Simulation summary

In5Sb4Bi (space group R3m), (11-20) surface, 4.6 Å film / PBE+D3 (remark: doubtful: it includes the strain energy of another functional's geometry) / E_surf 0.44 J m-2
PbSnO2 (space group Pmm2), 2D form, number of layers: 2 / hybrid DFT (HSE06) / computed lowest direct band-gap energy E_dir 2.224 eV
TaW2 (space group Fmmm) / DFT-PBEsol / density of states N(E) averaged over approximately EF ± 0.2 eV 0.451 states/eV per atom / ⟨vF⟩ 7.512 10⁵ m/s
α-Fe2O3 / DFT (r2SCAN) / highest spin magnetic moment among all atomic sites 4.183 Bohr magnetons [expt.: ordered moment = 4.9 μB (hematite, for Fe, bulk)]
AgAl (space group P-6m2), (11-20) surface, 8.8 Å film / DFT-PBEsol / WF 4.16 eV
CoNiAl2 (space group Pmma) / PET-OMat-S (machine-learned potential) / lowest optical-branch frequency at the BZ center (negative for an imaginary mode) 82.56 cm-1
Ge2N2O (space group Cmc21) / SevenNet-l3i5 (machine-learned potential) / volume 14.2 A^3/atom [expt.: volume = 13.68 Å³/atom (diffraction)]
In3GaTe4 (space group I-42m), (100) surface, 8.3 Å thick / DFT (LDA) / EA 4.71 eV
LiP5 (space group Pna21), Si-on-P substitution (SiP) (site 5 of 5), 1 of 20 replaced / mBJ / total magnetization of the cell 1 Bohr magnetons / highest spin magnetic moment among all atomic sites 0.222 Bohr magnetons
Sc3InO6 (space group R3) / DFT-PBE / formation energy from the elements -3.00 eV atom⁻¹
InNbO4 (space group P2/c), (001) surface, 10.4 Å thick / DFT-PBE / IP 6.73 eV
Hf2Zr2CN3 (space group R3m), (11-20) surface, 4.8 Å film / DFT-PBEsol / WF 3.40 eV